Simulation summary

PBEsol predicts that Ba3ZrTi2O9 [P-3m1] has a volume of 13.2 Å³ per atom.
MACE-MPA-0 (machine-learned potential) gives VMoW2O10 [Cm, No. 8] a volume of 13.9 Å³ per atom.
MACE-MPA-0 (machine-learned potential) gives Pb4SnTe4S [C2/m, No. 12] a volume of 33.2 Å³ per atom.
PET-OMAD-S (machine-learned potential) predicts that KAg3Se2 [C2/m, No. 12] has a volume of 23.1 Å³ per atom. Experiment gives KAg3Se2 (C2/m) a volume of 23.98 Å³/atom (diffraction).
PBE predicts that In2GaSb3 [Cc, No. 9] has a volume of 34.2 Å³ per atom.
vdW-DF-cx predicts that Pt4O4Se3S [P3m1] has a volume of 14.7 Å³ per atom.
PBE gives ordered Ge0.5Si0.5O2 [P2_1/c, No. 14] a volume of 8.9 Å³ per atom.
PBE+D3(BJ) gives GeSiC [Imm2, No. 44] a volume of 14.3 Å³ per atom.